uranium oxysulfide (space group P4/nmm) / r²SCAN / mean atomic volume 16.7 Å^3/atom [experiment: volume 16.48 Å³/atom (diffraction)]